According to r2SCAN+rVV10, CaGeZn (space group Cmcm, No. 63) has a density of states within about 0.4 eV of the Fermi level of 0.225 states/eV per atom. At the PBEsol level, CdMg3O4 (space group P-4m2, No. 115) shows a bulk modulus of 115 GPa. At the PET-OMat-S (machine-learned potential) level, LiO (space group P42/mnm) (+1.6% uniaxial strain along [100]) (remark: without LO-TO splitting) shows a top optical phonon of 842 cm⁻¹. Measurements on unstrained LiO (P63/mmc) find a highest zone-centre phonon of 790 cm⁻¹ (powder, Raman). According to HSE06, ScPd2Ag (space group P4/mmm) has a density of states within about 0.2 eV of the Fermi level of 0.212 states/eV per atom and a mean Fermi velocity of 3.749 10⁵ m/s.